1. Tl2Te5 [I4/m]: r2SCAN+D4 volume 36 Å³/atom
2. ordered Si0.5Ge0.25Sn0.25 [P-4m2], -1% biaxial strain in the (110) plane: PET-MAD-S 1.6 (machine-learned potential) volume 24 Å³/atom
3. RuB2-type osmium diboride, at 12 GPa: SevenNet-0 (machine-learned potential) volume 9 Å³/atom; vs experiment: OsB2 (Pmmn) at ambient pressure: volume 9.18 Å³/atom (diffraction)
4. MoW2O9 [Cmmm]: DFT-PBE volume 15 Å³/atom